Simulation summary

Calculations on HfZr₃CN₃ [No. 99] with MS1 yield a volume of 12 Å^3/atom.
Calculations on CdLiKSe₂ [No. 156] with DFT-PBEsol yield a volume of 26 Å^3/atom.
Calculations on CuY₂Ge [No. 38] with PET-OMAD-S (machine-learned potential) yield a volume of 22 Å^3/atom.
Calculations on W₂Ti₂GeSi [No. 99] with MACE-MPA-0 (machine-learned potential) yield a volume of 16 Å^3/atom.
With MS1, we obtain for Ag₂BeGeS₄ [No. 121] a volume of 20 Å^3/atom.
With r2SCAN+SOC, we obtain for W₂TaGe₆ [No. 21] a volume of 15 Å^3/atom.
With DFT-r2SCAN, we obtain for Zr₅Si [No. 65] a volume of 21 Å^3/atom.
Calculations on AuCs₂Br [No. 160] with DFT-HSE06 yield a volume of 50 Å^3/atom.
Calculations on Sc3InN4 [Pm-3m] with DFT-PBEsol yield a volume of 12 Å^3/atom.
Calculations on Sr₂Ag₃NaS₄ [No. 8] with DFT-PBEsol yield a volume of 22 Å^3/atom.
Calculations on tetragonal WO3 [P4/ncc] (-2% biaxial strain in the (001) plane) with DFT-r2SCAN yield a volume of 13 Å^3/atom. In the lab, unstrained WO3 (P4/ncc) shows a volume of 13.74 Å³/atom (diffraction).
Calculations on Ti5S4 [I4/m] with DFT-r2SCAN yield a volume of 16 Å^3/atom.
With DFT-r2SCAN, we obtain for Sc₄O₂SbTe [No. 187] a volume of 17 Å^3/atom.
Calculations on Ga₄Au₂Sc [No. 166] with r2SCAN+SOC yield a volume of 18 Å^3/atom.
With r2SCAN+D3(BJ), we obtain for Nb2SnS2Se4 [P3m1] a volume of 22 Å^3/atom.
With DFT-HSE06, we obtain for SnZnCa [No. 186] (0.5 GPa) a volume of 24 Å^3/atom. Experimentally, SnZnCa (P63mc) at ambient pressure has a volume of 23.86 Å³/atom (diffraction).
Calculations on SnCsBr₃ [No. 140] with PBEsol0 yield a volume of 38 Å^3/atom.
Calculations on MgSnSbBi [No. 160] with PET-OMat-S (machine-learned potential) yield a volume of 37 Å^3/atom.
With r2SCAN+rVV10, we obtain for K₄SSe [No. 12] a volume of 29 Å^3/atom.
With DFT-r2SCAN, we obtain for Y₃AsBi₂ [No. 164] a volume of 29 Å^3/atom.
With DFT-PBEsol, we obtain for Si₅C₃ [No. 121] (+1.5% uniaxial deformation along [001]) a volume of 12 Å^3/atom.
Calculations on CsHF [C2/m] (-0.75% uniaxial strain along [100]) with DFT (LDA) (remark: doubtful: it relaxed to a cell whose proportions differ from the given one's by over 8%) yield a volume of 20 Å^3/atom.
Calculations on Al₃AgZr₃Si₂ [No. 189] with PET-OMat-S (machine-learned potential) yield a volume of 18 Å^3/atom.
Calculations on Ga₃Sc₂La [No. 123] with DFT-HSE06 yield a volume of 21 Å^3/atom.
Calculations on Pt₂LaAs₂ [No. 139] with DFT-PBEsol yield a volume of 20 Å^3/atom.
With HSE06+D3(BJ), we obtain for Lu₂IClBr₄ [No. 1] a volume of 33 Å^3/atom.
Calculations on BiSr₄As [No. 63] with DFT-r2SCAN yield a volume of 36 Å^3/atom.
With DFT-PBEsol, we obtain for ZnTi₂N MAX phase (biaxially strained by +1% in the (0001) plane) a volume of 13 Å^3/atom.
Calculations on MnK₂H₅ [No. 123] with DFT-r2SCAN (remark: not the ground state; doubtful: it relaxed to a cell whose proportions differ from the given one's by over 8%) yield a volume of 16 Å^3/atom.
With r2SCAN+D3(BJ), we obtain for PdS₂Cl₂ [No. 12] a volume of 21 Å^3/atom.
With PET-MAD-S 1.6+D3(BJ) (machine-learned potential), we obtain for cinnabar (HgS) [No. 154] (biaxially strained by -0.8% in the (11-20) plane) a volume of 24 Å^3/atom. In experiments on unstrained HgS (P3221), the volume is 23.55 Å³/atom (diffraction).
With DFT-PBEsol, we obtain for CuPt-ordered AlGaAs₂ [No. 160] (0.5 GPa) a volume of 23 Å^3/atom.